DFT results

DFT (r2SCAN) run on orthorhombic BaMg₂Cu in Cmcm finished: net magnetic moment = 0.0 μB/atom
DFT (r2SCAN) run on La27Ir17Au in P1 finished: volume = 27 Å³/atom
DFT (r2SCAN) run on Y2Se3 in Fddd, (103) surface finished: surface energy = 0.5 J/m2
r2SCAN+rVV10 run on triclinic RbSeS₄(-112) surface in P-1 finished: surface energy = 0.2 J/m2
DFT (r2SCAN) run on orthorhombic Sc₅Hf₅Ge₆ in Amm2 finished: density = 8.40 g/cm³, energy above competing phases = 23 meV/atom, cohesive energy = 5.51 eV/atom, states at Fermi level = 0.39 per eV per atom
DFT (r2SCAN) run on triclinic Zr₁₅TiO₃₂(1-31) surface in P1 finished: surface energy = 1.3 J/m2
r2SCAN+U run on triclinic Nd₄V₅Si₄O₂₂ in P-1 finished: density = 5.28 g/cm³, energy above competing phases = -3 meV/atom
G₀W₀@r2SCAN run on orthorhombic MgZn₂Te₂Se in Cmc2₁, start: r²SCAN finished: least direct gap by G0W0 from r2SCAN = 3.13 eV, excess of the least direct gap over the band gap by G0W0 from r2SCAN = 0.00 eV
r2SCAN+rVV10 run on Bi2O2(TeO3) in Aem2 finished: calculated band gap = 2.5 eV; vs measured: band gap 3.21 eV
hybrid DFT (HSE06) run on tetragonal K₃Zn₂F₇ in I4/mmm finished: calculated least direct gap = 8.09 eV
DFT (r2SCAN) run on YSi3 in I4/mmm, (001) surface finished: surface energy = 1.1 J/m2
hybrid DFT (HSE06) run on NaGe2N3 in Cmc21 finished: calculated band gap = 4.0 eV
r2SCAN+U+rVV10 run on trigonal NiS₂O₆F₂ in P-3 finished: density = 3.08 g/cm³, energy above competing phases = -45 meV/atom
DFT (r2SCAN) run on orthorhombic SrRhCu in Imma finished: mean energy of a set of vacancies = 0.94 eV
r2SCAN+rVV10 run on monoclinic Ca₂V₃O₈ in C2/m finished: shear modulus = 57 GPa, Young's modulus = 149 GPa
r2SCAN+rVV10 run on monoclinic Ge₃Se₄ in C2/m finished: formation energy = -0.2 eV/atom
r2SCAN+U run on Ni5GeO4(BO3)2 in Pnma finished: shear modulus = 88 GPa, Young's modulus = 230 GPa
r2SCAN+rVV10 run on tetragonal Tl₂PbSiTe₄ in I-42m finished: net magnetic moment = 0.0 μB/atom
r2SCAN+U+rVV10 run on cubic Ca₆MoO₈(110) surface in Fm-3m finished: surface energy = 1.0 J/m2
hybrid DFT (HSE06) run on breyite (CaSiO₃) finished: calculated least direct gap = 6.59 eV
the study of a defect (r2SCAN+rVV10, against HSE06's band edges) run on monoclinic InAl₂As₃ in Cc, C(As) defect finished: defect's formation energy in mid-gap, under the growth that favours it = 1.33 eV
DFT (r2SCAN) run on Fe7Co in Im-3m, (211) surface finished: surface energy = 2.7 J/m2
DFT (r2SCAN) run on Ca2PtN2 in Immm, neutral N vacancy finished: change of the net moment by a vacancy = 0.72 μB
DFT (r2SCAN) run on orthorhombic Mn₅Co₆Ge in Immm finished: mean energy of a set of vacancies = 1.75 eV